First-principles data

1. tetragonal Zr2Fe in I4/mcm, no. 140: DFT (r2SCAN) volume 19.0 Å³ per atom [observed: volume = 19.01 Å³/atom (diffraction)]
2. K6ThB48 in Pm-3m: r2SCAN, for the best-conducting or the mean polarisation lowest plasmon excitation energy (polarization-averaged or polarized along the best-conducting direction) 1.80 eV
3. orthorhombic BeSc2Se4 in Pnma, no. 62: DFT (r2SCAN) magnetic moment per atom 0.00 Bohr magnetons per atom
4. B2 NaF: PBEsol, harmonic lowest Γ-point optical phonon frequency (PBEsol, negative if imaginary) 169 cm-1, highest Γ-point phonon frequency without LO-TO splitting (PBEsol) 169 cm-1, PBEsol frequency of the softest cell-doubling mode (negative values denote imaginary modes) 28 cm-1, PBEsol frequency of the most unstable phonon mode (negative, or 0 if no mode is unstable) 0 cm-1, ω_max (PBEsol phonons) 380 cm-1, ⟨ω_ph⟩ from PBEsol 195 cm-1 [observed: NaF (Fm-3m): highest zone-centre phonon = 250.5 cm⁻¹]
5. monoclinic Zn2Sn2AsP3 in C2, no. 5: Boltzmann equation in r2SCAN fractional contribution of intermode tunnelling to κ_ph at T = 300 K from the phonon Boltzmann equation in r2SCAN 0.27 %, κ_L anisotropy (max/min) at 300 K from the r²SCAN phonon BTE 1.11, smallest eigenvalue of the κ_L tensor at 300 K (r2SCAN-BTE) 24.44 W/(m·K), average relative linewidth ⟨Γ/ω⟩ at 300 K from the r2SCAN phonon Boltzmann equation 0.62 %, lattice thermal conductivity (κ_xx + κ_yy + κ_zz)/3 at 300 K (r2SCAN, BTE) 25.61 W/(m·K) [observed: ZnSnP1.5As0.5 (alloy, I-42d): thermal conductivity = 2.2 W/(m K) (300 K, flash thermal diffusivity)]
6. BeCoAlO4 in P4122: r2SCAN+U D_calc 4.66 g/cc, energy relative to competing phases 24 meV atom⁻¹
7. tetragonal Li4NiH4 in P4_2/n, no. 86: DFT (r2SCAN) calculated E_gap 0.20 eV
8. RhBe2 in I4/mmm: DFT (r2SCAN) D_calc 6.79 g/cc, energy relative to competing phases 53 meV atom⁻¹, energy of cohesion 4.88 eV/atom, electronic DOS g(E_F) 0.19 per eV per atom [observed: RhBe2 (phase not stated): density = 6.775 g/cm³ (X-ray density)]
9. tetragonal BeSb2 in I4_1/amd, no. 141: DFT (r2SCAN) E_form 0.56 eV/atom
10. A7 P in R-3m: r2SCAN+rVV10 volume 15.8 Å³ per atom [observed: P (Cmce): volume = 19.03 Å³/atom (293 K, diffraction)]
11. CaHgO2 in R-3m: r2SCAN0, of the electrons alone, at long wavelengths linear birefringence 0.239, RI 1.882
12. cubic CdGa2O4 in Fd-3m, no. 227, temperature: 300: Boltzmann equation in PET-MAD, on a structure that the potential relaxed and DFT didn't average lattice thermal conductivity at 300 K from the Boltzmann transport equation with a machine-learned potential 10.24 W/(m·K), largest eigenvalue of the κ_l tensor at 300 K (MLIP + BTE) 10.24 W/(m·K), smallest principal value of the MLIP-based BTE lattice thermal conductivity tensor at 300 K 10.24 W/(m·K), κ_L,max/κ_L,min at 300 K (MLIP, BTE) 1.00, average isotopically pure lattice thermal conductivity at 300 K (BTE, machine-learning potential) 10.36 W/(m·K), mean frequency-normalised phonon linewidth at 300 K from MLIP-based Boltzmann transport 2.11 %
13. trigonal Co2Al4O9 in P-3c1, no. 165: evGW0 from r2SCAN evGW0 direct band gap 4.03 eV
14. triclinic La2LuTh4N7 in P1, no. 1: r2SCAN, from the optical spectrum free-carrier plasma energy 4.47 eV
15. triclinic Cs2MgTiMo4O16 in P-1, no. 2: r2SCAN, harmonic min ω_opt(Γ) (r2SCAN, < 0 if imaginary) 42 cm-1, highest Γ-point phonon frequency without LO-TO splitting (r2SCAN) 994 cm-1, lowest wavenumber of the cell-doubling phonons calculated with r2SCAN (negative if imaginary) 30 cm-1, softest unstable phonon frequency calculated with the r2SCAN functional (negative, or 0 if there is none) 0 cm-1, ω_max (r2SCAN) 996 cm-1, mean vibrational frequency from the r²SCAN functional 363 cm-1
16. monoclinic Cs2Sb2(O2)F10 in P2/m, no. 10: BSE on r2SCAN O K-edge linear dichroism 15.44 Mb, redshift of the first oxygen K-edge peak from the conduction band onset by the Bethe-Salpeter equation 5.5 eV
17. fergusonite YNbO4 in C2/c, no. 15: HSEsol volume 11.9 Å³ per atom [observed: volume = 12.22 Å³/atom (diffraction)]
18. Ni7O8 in Fm-3m: r2SCAN+U bulk modulus B 191 GPa
19. ThBeSi in P63/mmc: DFT (r2SCAN) shear modulus G 94 GPa, Young's modulus of elasticity 222 GPa
20. monoclinic Hg2S2O7 in C2, no. 5: r2SCAN+D4 E_form -1.11 eV/atom
21. MnScGaS4 in Pnma: DFT (r2SCAN) shear modulus G 35 GPa, Young's modulus of elasticity 90 GPa
22. Ca3Ta4Nb2O12 in Pmm2: DFT (r2SCAN) D_calc 7.71 g/cc, energy of cohesion 6.96 eV/atom
23. cubic Pt7Ga in Fm-3m, no. 225: DFT (r2SCAN) D_calc 19.67 g/cc, energy relative to competing phases 14 meV atom⁻¹, energy of cohesion 5.55 eV/atom, electronic DOS g(E_F) 1.25 per eV per atom
24. LiInSeS in F-43m: r2SCAN+rVV10 magnetic moment per atom 0.00 Bohr magnetons per atom